Simulation summary

| compound | space group | case | theory | volume [Å³/atom] | lab value |
|---|---|---|---|---|---|
| SnPbGe2 | R3m | +1% uniaxial strain along [0001] | RPBE | 33.2 | - |
| antifluorite potassium telluride | - | P = 4 GPa | PBE | 38.3 | K2Te (Fm-3m) at ambient pressure: volume 46.50 Å³/atom (diffraction) |